DFT results

r²SCAN+rVV10 predicts that Bi2MgO6 [P42/mnm] has a calculated least direct gap of 0.14 eV. In experiments on it, the band gap is 1.8 eV (powder, optical band gap).

hybrid DFT (HSE06) gives Li$_{7}$Ti$_{7}$Nb$_{5}$O$_{30}$ [P3] a calculated least direct gap of 4.04 eV.

hybrid DFT (HSE06) gives Zn$_{3}$Ti$_{2}$O$_{7}$ [Cmc2$_{1}$] a calculated least direct gap of 4.30 eV.

hybrid DFT (HSE06) predicts that NaCuTe [P6$_{3}$/mmc] has a calculated least direct gap of 1.60 eV and a calculated band gap with spin-orbit coupling of 1.41 eV.

hybrid DFT (HSE06) gives CdC5N4H5Cl3 [P21/c] a calculated least direct gap of 3.23 eV.

hybrid DFT (HSE06) predicts that SnS2 [Fd-3m] has a calculated least direct gap of 2.16 eV and a calculated band gap with spin-orbit coupling of 2.01 eV. When SnS2 (P-3m1) is measured, the smallest direct gap is 2.88 eV (optical measurement) and the band gap is 2.22 eV (single crystal, n-type, grown by chlorine vapor transport).

hybrid DFT (HSE06) gives tin telluride [Pnma] a calculated least direct gap of 0.70 eV and a calculated band gap with spin-orbit coupling of 0.18 eV. Experimentally, SnTe (Fm-3m) has a band gap of 0.3 eV (0 K) and a band gap of 0.18 eV.

hybrid DFT (HSE06) gives Sr$_{3}$AlO$_{4}$F [I4/mcm] a calculated least direct gap of 6.30 eV and a calculated band gap with spin-orbit coupling of 5.92 eV.